Calculated properties

According to N12, monoclinic Sb$_3$Te$_2$S$_2$ [C2/m] (remark: doubtful: it includes the strain energy of another functional's geometry) has a formation energy from the elements of -0.04 eV atom⁻¹. According to GGA-PBEsol, tetragonal SrAuCuGe$_2$ [I-4m2] has a V/N of 19.6 Å^3/atom. According to r²SCAN, langasite-type Sr$_3$Fe$_3$Si$_2$NbO$_{14}$ (up-up-down spin configuration) has a net magnetization of 0.22 Bohr magnetons per atom. At the r²SCAN level, orthorhombic Pd$_4$Ag$_5$ [Immm] (biaxially strained by -1.5% in the (100) plane) shows an a of 2.900 Å, a length of lattice vector b of 8.408 Å, a c of 11.73 Å, a mass density of 11.21 g/cc, a ⟨d$_{NN}$⟩ of 2.781 Å and a minimum distance from Ag to its nearest neighbors of 2.779 Å. According to SG4, tetragonal BaAu$_2$F$_{12}$ [P-4m2] has a calculated VBM–CBM gap of 2.04 eV. At the r2SCAN+D3(BJ) level, monoclinic Hf$_2$Te$_3$SeCl$_4$ [Cm] (with the lattice vectors of Hf$_2$Te$_3$SCl$_4$) shows a calculated VBM–CBM gap of 0.36 eV. At the rev-vdW-DF2 level, trigonal Hf$_3$SnSe$_7$Te [P3m1] (+2.4% (0001) biaxial strain, out-of-plane dimension fixed) shows a total energy per atom referenced to zero strain of 10.89 meV atom⁻¹ and a mean in-plane stress σ$_∥$ (positive = tensile) of 2.774 GPa. According to PBEsol+DMFT, orthorhombic VFePd$_4$ [Cmmm] has a largest long-lived d-shell local moment in the paramagnetic state of 2.274 Bohr magnetons and a maximum instantaneous local moment of a d shell of 2.614 Bohr magnetons. According to MACE-MPA-0 (machine-learned potential), SmAg2Ge2 [I4/mmm] has a V/N of 20.4 Å^3/atom. According to GGA-PBEsol, anosovite-type Ta$_3$N$_5$ has a harmonic mean of the directional hole effective masses of 0.527 m_0. According to PET-OMat-S (machine-learned potential), cubic Fe$_4$Ti$_3$Si [Im-3m] (under 15 GPa) has a V/N of 11.4 Å^3/atom. According to HSE06, trigonal VMoSiC$_3$ [P3m1] (remark: doubtful: it includes the strain energy of another functional's geometry) has a formation energy from the elements of 0.20 eV atom⁻¹. At the PET-MAD-S 1.6+D3(BJ) (machine-learned potential) level, hexagonal GaBN$_2$ [P-6m2] shows a VRH shear modulus G of 19.99 GPa, a Young's modulus E in the Hill approximation of 55.94 GPa, a second-order elastic constant C$_{11}$ of 390.2 GPa, a second-order elastic constant C$_{12}$ of 353.7 GPa, a second-order elastic constant C$_{13}$ of 2.73 GPa and a second-order elastic constant C$_{33}$ of 17.36 GPa. At the r²SCAN level, CoAgCu3 [R3m] (-1% biaxial strain in the (0001) plane) shows a D(E) averaged from about 0.2 eV below to about 0.2 eV above E$_F$ of 0.412 states/eV per atom, a spin polarization ratio near the Fermi energy of -33.51 %, a maximum spin magnetic moment on a single atom of 1.950 Bohr magnetons, a total energy per atom referenced to zero strain of 2.820 meV atom⁻¹ and a mean in-plane stress σ$_∥$ (positive = tensile) of -3.425 GPa. According to GW (G0W0 from HSE06), trigonal ordered Ge$_{0.2}$Sn$_{0.8}$S$_{1.4}$Se$_{0.6}$ [P3m1] has a calculated VBM–CBM gap of 1.08 eV. According to LDA, trigonal Mg$_3$Zn$_3$SeTe$_5$ [P3m1] has an electron effective mass m* of 0.18 m_0. According to PET-OMat-S (machine-learned potential), rhombohedral LuTlSe$_2$ [R-3m] has a formation energy from the elements of -1.36 eV atom⁻¹. According to HSE06, CaTiN2O8 [C2/m] has a V/N of 10.8 Å^3/atom. At the HSE06 level, tetragonal UIrGa$_5$ [P4/mmm] shows a V/N of 17.6 Å^3/atom. Experimentally, UIrGa5 (P4/mmm) has a volume of 17.96 Å³/atom (diffraction). According to HSE06, orthorhombic MgNiGe$_2$ [Cmcm] has a V/N of 16.4 Å^3/atom. At the GGA-PBEsol level, orthorhombic Sc$_6$Zn$_5$Si [Cmmm] (remark: doubtful: the average over energy may be far from the value at the Fermi level itself, and can even change the other way) shows a D(E) averaged from about 0.4 eV below to about 0.4 eV above E$_F$ of 0.726 states/eV per atom. At the GGA-PBEsol level, YSiO [R-3m] (remark: doubtful) shows a static dielectric constant ε$_0$ of 19.0. According to r²SCAN, orthorhombic Ca$_4$Mn$_3$Zn [Pmm2] has a V/N of 27.7 Å^3/atom. According to GGA-PBEsol, cubic CsPbCl$_3$ (under uniaxial strain of +2% in the [110] direction) has a total energy per atom referenced to zero strain of 0.660 meV atom⁻¹ and an axial stress under uniaxial loading (tensile positive) of 0.332 GPa. According to HSE06, rhombohedral ordered In$_{0.5}$Ga$_{1.5}$Sb$_{1.5}$As$_{3.5}$ [R3m] has a calculated VBM–CBM gap of 0.00 eV. At the MS2 level, rhombohedral Sb$_6$TeO$_{12}$ [R-3] (remark: doubtful) shows a harmonic mean of the directional hole effective masses of 2.455 m_0. According to HSEsol, orthorhombic W$_2$Ru$_5$Ni [Amm2] (biaxially strained by -1% in the (001) plane) has a D(E) averaged from about 0.2 eV below to about 0.2 eV above E$_F$ of 0.412 states/eV per atom. According to MACE-MPA-0 (machine-learned potential), L12 Fe3Ga [Pm-3m] (-1% uniaxial strain along [110]) has a V/N of 12.2 Å^3/atom. Experimentally, unstrained Fe3Ga (Pm-3m) has a volume of 12.45 Å³/atom (diffraction). According to LDA, powellite (CaMoO$_4$) (biaxially strained by +2% in the (001) plane) has a total energy per atom referenced to zero strain of 5.806 meV atom⁻¹ and a mean in-plane stress σ$_∥$ (positive = tensile) of 3.618 GPa. At the LDA level, CaNb2Se6 [C2/m] shows a calculated VBM–CBM gap of 0.50 eV. According to EV93, monoclinic Cs$_2$KInH$_4$ [Cm] has a mean clamped-ion dielectric constant of 3.703 and a direction-averaged n(0) of 1.924. At the GGA-PBEsol level, orthorhombic MgV$_2$O$_5$ [Cmcm] shows an optical reflectance for 589 nm light of 14.77 %, a RI at 589 nm of 2.247, an imaginary refractive index (589 nm) of 0.051, a RI at 193 nm of 2.081 and an imaginary refractive index (193 nm) of 1.415.